First-principles data

Q: What does DFT-PBEsol give for zinc-blende Sn₀.₅Ge₀.₅ (-3% biaxial strain in the (001) plane)?
A: The mean atomic volume is 28 Å^3/atom.

Measurements on unstrained Pt (Fm-3m) find a volume of 15.08 Å³/atom (diffraction).
Task: estimate the DFT-r2SCAN result for fcc platinum (+1.5% biaxial strain in the (001) plane).
Answer: mean atomic volume 15 Å^3/atom

Q: What does PET-OMat-S (machine-learned potential) give for SbGaP2 (space group R3m)?
A: The mean atomic volume is 27 Å^3/atom.

Q: What does BLYP give for hcp yttrium (space group P6₃/mmc) (at 4.5 GPa)?
A: The electronic DOS in a window of about ±0.2 eV centered on the Fermi energy is 1.823 states/eV per atom, the mean carrier speed at the Fermi energy is 2.718 10⁵ m/s, the free-carrier plasma energy averaged over all directions is 4.664 eV, the basal-plane Drude plasma energy ħω_p is 3.988 eV, the Drude plasma frequency for light polarized along c is 5.782 eV and the ρ_0λ averaged over transport directions is 8.596 10⁻¹⁶ Ω m².